Calculated properties

PET-OMat-S (machine-learned potential) run on InGa3NAs3 (Pmm2, orthorhombic) finished: formation energy = -0.12 eV per atom
HSE06 run on SnRh2Cd (Fm-3m, cubic) finished: formation energy = -0.55 eV per atom
r2SCAN run on PbAgCl3 (Pm, monoclinic) finished: formation energy = -1.04 eV per atom
r2SCAN+rVV10 run on LuLaS2 (P4/mmm, tetragonal) finished: formation energy = -2.23 eV per atom
HSE06 run on SrSi2 (R-3m) (remark: doubtful: it includes the strain energy of another functional's geometry) finished: formation energy = -0.36 eV per atom; vs experiment: SrSi2 (I41/amd): formation enthalpy -120.9 kJ/mol (298 K, Knudsen effusion mass spectrometry and weight loss)
PBEsol+D3(BJ) run on BiPbF5 (C2/c, monoclinic) (remark: doubtful: it includes the strain energy of another functional's geometry) finished: formation energy = -2.28 eV per atom
LDA run on Au2InGaTe4 (I-42m) finished: formation energy = -0.15 eV per atom
MS1 run on Ba4SbTe2Cl (I4/mmm, tetragonal) finished: formation energy = -1.85 eV per atom
TPSS run on MgZrPdAg (F-43m) (remark: doubtful: it includes the strain energy of another functional's geometry) finished: formation energy = -0.38 eV per atom
PBEsol run on ordered Sc0.25In0.5Ga0.25N (Pmm2, orthorhombic) finished: formation energy = -0.41 eV per atom
r2SCAN run on Mg5Hg2S6Se (Imm2) finished: formation energy = -1.23 eV per atom
r2SCAN+SOC run on InAgAuSn (P42/mmc, tetragonal) finished: formation energy = 0.05 eV per atom
PBEsol run on Hf4N4SO (Cmmm, orthorhombic) finished: formation energy = -1.87 eV per atom
PBEsol run on Pd3Ru3Ge2Si (Amm2, orthorhombic) finished: formation energy = -0.29 eV per atom
PBEsol run on GaAg2BSe4 (I-4, tetragonal) finished: formation energy = -0.24 eV per atom
HSE06 run on BiIn2Pt4Ti4Sb (I-4, tetragonal) finished: formation energy = -0.86 eV per atom